First-principles data

| compound | space group | case | method | remark | result | observed |
|---|---|---|---|---|---|---|
| AlFe3Ir4 | Im-3m | - | r²SCAN | - | average volume per atom 13.4 Å³/atom | - |
| rock salt lithium fluoride | - | - | r²SCAN+rVV10 | - | modulus of elasticity 144 GPa | Young's modulus = 110 GPa |
| NdSb5Sn3 | P3m1 | - | GGA-PBEsol | - | average volume per atom 29.8 Å³/atom | - |
| NiPdZr4 | I422 | - | r²SCAN | - | E_f -0.38 eV atom⁻¹ | - |
| FeO (iron(II) oxide) | Pm-3n | - | r²SCAN+U | - | average volume per atom 15.5 Å³/atom | FeO (R-3m): volume = 10.05 Å³/atom (10 K, diffraction) |
| Na3PSe4 | P-421c | gap: G0W0, wavelength: 365, thickness: 500 | r²SCAN with independent particles and G0W0's gap | - | polarization anisotropy of the absorption onset 0.07 eV; absorption coefficient at 365 nm 0.07 per μm; theoretical maximum solar cell efficiency for a film 500 nm thick 0.3 %; IPA optical dielectric constant 4.46; νd 20.4 | - |
| Cl6CoLiMo | Pnn2 | - | r²SCAN+rVV10 | - | calculated direct band gap 0.95 eV | - |
| TiCl2 (titanium dichloride) | Fd-3m | - | r²SCAN+U+rVV10 | - | crystallographic density Dx 2.84 g cm⁻³; energy relative to competing phases 15 meV atom⁻¹ | TiCl2 (P-3m1): density = 3.13 g/cm³ (298 K, printed as relative density) |
| F6Ni2Zn | P42/mnm | - | r²SCAN, Reuss's bound at 300 K | - | BR (300 K, r2SCAN) 117 GPa | - |
| Os2SbSc | Fm-3m | (110) face | r²SCAN+rVV10 | - | γ_surf 2.22 J/m^2 | - |
| Na3BP2 | C2/c | - | DD-RSH-CAM | - | calculated excess of the smallest direct bandgap over the fundamental bandgap at the DD-RSH-CAM level 0.47 eV | - |
| F10FeMn3 | P-1 | - | GGA-PBE | - | calculated direct band gap 0.16 eV | - |
| V2B2C | R-3m | compare: mixture | RPBE against the same mixture | - | energy above the competing-phase mixture (RPBE) 112 meV atom⁻¹ | - |
| Pt2Si2Tm | P4/nmm | - | GGA-PBE | 4f moments left out | magnetic moment per atom 0.00 μ_B/atom | - |
| Ba3Rh4Sn4 | I-43m | - | GGA-PBE | - | average volume per atom 26.1 Å³/atom | - |
| Hf2LuN2 | R-3m | - | r²SCAN | - | E_f -1.63 eV atom⁻¹ | - |
| CmTeCl | P4/nmm | - | r²SCAN+rVV10 | - | maximum magnetic moment on an individual atom 6.80 μB; magnetization 1.03 T; energy by which FM order is favored over the best competing order 1 meV per magnetic atom | - |
| AuRb3Sn4 | Pmmn | - | r²SCAN | - | crystallographic density Dx 4.85 g cm⁻³; energy relative to competing phases -46 meV atom⁻¹; E_coh 2.73 eV atom⁻¹ | - |
| CsNiSb3 | P63/mmc | - | r²SCAN+rVV10 | - | E_f -0.19 eV atom⁻¹ | - |
| ReTeS | F-43m | - | r²SCAN | - | bulk elastic modulus 80 GPa | - |
| GeMgO6Y2 | P21/c | - | an optimally tuned hybrid (PBE-based, with a spin-orbit correction) | - | calculated direct–fundamental bandgap difference (optimally tuned hybrid functional) 0.00 eV | - |
| DyMg3 | P63/mmc | - | GGA-PBE | 4f levels left out | calculated energy band gap 0.00 eV | - |
| ordered Mg0.5Hg0.5SeO3 | P21/c | - | r²SCAN | - | magnetic moment per atom 0.00 μ_B/atom | - |
| Rb2U2O7 (rubidium diuranate) | C2/m | - | r²SCAN | - | average volume per atom 18.7 Å³/atom | Rb2U2O7 (P21/c): volume = 17.53 Å³/atom (diffraction) |